DFT results

According to LAK, zinc blende boron monophosphide [F-43m, no. 216] has an a of 4.557 Å. Experimentally, it has a = 4.534 Å (zinc blende, single crystal, X-ray diffraction). According to OFR2, Ag2GeS3 [Cmc21, no. 36] has an a of 11.680 Å, a length of lattice vector b of 6.980 Å and a c-axis length of 6.442 Å. In experiments on it, a = 11.791, b = 7.079, c = 6.344 Å (diffraction, on the paper's own axes). At the vdW-DF3-opt2 level, TlSe-type thallium indium selenide shows an a of 8.054 Å and a c-axis length of 6.891 Å. Experimentally, TlInSe2 (I4/mcm) has a = 8.075 Å. At the r2SCAN0 level, Ba3V4O13 [C2/c, no. 15] shows an a of 15.878 Å, a length of lattice vector b of 8.859 Å, a c-axis length of 10.205 Å and an angle β between lattice vectors a and c of 111.55 degrees. In experiments on Ba3V4O13 (C2/c), a = 16.107, b = 8.949, c = 10.171 Å (powder XRD, on the paper's own axes). According to BEEF-vdW, chalcopyrite copper thiogallate [I-42d, no. 122] has an a of 5.417 Å and a c-axis length of 10.685 Å. Experiment gives CuGaS2 (I-42d) a = 5.35 Å (chalcopyrite, 300 K). According to BEEF-vdW, R-phase bismuth iron oxide has an a of 5.655 Å and a c-axis length of 14.127 Å. Experimentally, BiFeO3 (R3c) has a = 5.572, c = 13.835 Å (10 K, diffraction). At the optB88-vdW level, Heusler LiPd2Ge [Fm-3m, no. 225] shows an a of 6.079 Å. Measurements on LiPd2Ge (Fm-3m) find a = 6.008 Å (Heusler L21, 300 K, powder XRD). At the optB86b-vdW level, CsCl-type thallium monoiodide [Pm-3m, no. 221] shows an a of 4.193 Å. In the lab, it shows a = 4.198 Å (CsCl type). At the HSEsol level, B33 HfPt [Cmcm] shows an a of 3.311 Å, a length of lattice vector b of 10.293 Å and a c-axis length of 4.276 Å. According to PBE, KY(TeO3)2 [Pnma] has an a of 13.822 Å, a length of lattice vector b of 6.059 Å and a c-axis length of 8.956 Å. Experimentally, it has a = 13.563, b = 5.991, c = 8.56 Å (298 K, diffraction, on the paper's own axes). At the PBE0 level, osmium tetraoxide [C2/c, no. 15] shows an a of 9.984 Å, a length of lattice vector b of 4.951 Å, a c-axis length of 9.254 Å and an angle β between lattice vectors a and c of 116.35 degrees. According to PBE+D3, ytterbium(III) phosphide [Fm-3m, no. 225] has an a of 5.527 Å. In the lab, it shows a = 5.554 Å (NaCl type).